{"compound": "monoclinic La2ScGaO6", "space_group": "P21/c", "system": "cell parameters taken from La2ScInO6", "method": "GGA-PBEsol", "shear modulus (Hill average) [GPa]": 61.87, "Young's modulus (Hill average) [GPa]": 157.3}
{"compound": "cubic La2NiMnS6", "space_group": "Fm-3m", "method": "LDA", "remark": "doubtful: it includes the strain energy of another functional's geometry", "formation energy [eV/atom]": -1.30}
{"compound": "monoclinic Au3Sn2Sb2", "space_group": "Cm", "method": "LAK", "density of states within about 0.2 eV of the Fermi level [states/eV per atom]": 0.368}
{"compound": "CoPd3Cu2Sn6", "space_group": "P-3m1", "system": "-2% uniaxial strain along [0001]", "method": "CHGNet 0.3.0 (machine-learned potential)", "energy relative to the unstrained cell [meV/atom]": 1.291, "uniaxial stress, positive in tension [GPa]": -1.008}
{"compound": "fcc silver", "method": "LDA", "volume [Å³/atom]": 16.0, "lab value": "volume = 16.87 Å³/atom (diffraction)"}
{"compound": "Sn3SiGe4", "space_group": "P3m1", "system": "+1% uniaxial strain along [0001]", "method": "PET-MAD-S 1.6 (machine-learned potential)", "volume [Å³/atom]": 27.2}
{"compound": "monoclinic Co3NiSi8", "space_group": "C2/m", "system": "-0.5% isotropic strain within the (001) plane", "method": "MACE-MPA-0 (machine-learned potential)", "energy relative to the unstrained cell [meV/atom]": 0.498, "mean in-plane stress, positive in tension [GPa]": -1.234}
{"compound": "tetragonal FeCo2Ni", "space_group": "P4/mmm", "system": "+0.5% isotropic strain within the (100) plane", "method": "GGA-PBEsol", "volume [Å³/atom]": 10.6}
{"compound": "rhombohedral Sc2AlBiO6", "space_group": "R3", "system": "cell parameters taken from Sc2TiBiO6", "method": "GGA-PBE", "theoretical band gap [eV]": 2.55}
{"compound": "GaAl2", "space_group": "I4/mmm", "method": "GGA-PBE", "lattice constant a [Å]": 2.948, "lattice constant c [Å]": 11.73, "density [g/cm³]": 4.027, "mean distance to the nearest neighbour [Å]": 2.848}
{"compound": "monoclinic Be2NiAgAl2", "space_group": "Pm", "system": "external pressure of 12 GPa", "method": "GGA-PBE", "lattice constant a [Å]": 4.855, "lattice constant b [Å]": 5.116, "lattice constant c [Å]": 6.247, "density [g/cm³]": 5.441, "mean distance to the nearest neighbour [Å]": 2.222}
{"compound": "cubic barium stannate", "method": "rigid-ion Morse (force field)", "remark": "without LO-TO splitting", "highest zone-center phonon frequency [cm-1]": 666, "lab value": "highest zone-centre phonon = 723 cm⁻¹ (cubic perovskite, single crystal, LO3 mode, flux-grown, far-IR spectroscopy)"}